Simulation summary

Crystal	Space group	Case	Method	Result	experiment
Zr2Fe3Al	P63/mmc	(11-20) surface, slab: large	RPBE	O adsorption energy (RPBE) -2.412 eV	-
V5Ge3B	P63/mcm	(11-20) surface	r2SCAN meta-GGA	workfunction 4.68 eV	-
double perovskite lanthanum zinc titanate	-	-	HSE06 hybrid DFT	calculated bandgap 4.75 eV	band gap 3.9 eV (powder, diffuse reflectance)
BiPbPt	P2/m	-	r2SCAN meta-GGA	magnetic moment 0.00 μB/atom	-
Mg3Al2Ge3	Pnma	(210) surface	r2SCAN meta-GGA	IP 3.71 eV	-
hexagonal tungsten bronze-type aluminum fluoride	-	-	r2SCAN meta-GGA	magnetic moment 0.00 μB/atom	-
(10-10) Hf4ZnN3 surface	P63/mmc	-	r2SCAN meta-GGA	workfunction 3.14 eV	-
Sn5Te4Se	R-3m	-	HSE06 hybrid DFT	calculated bandgap 0.00 eV	-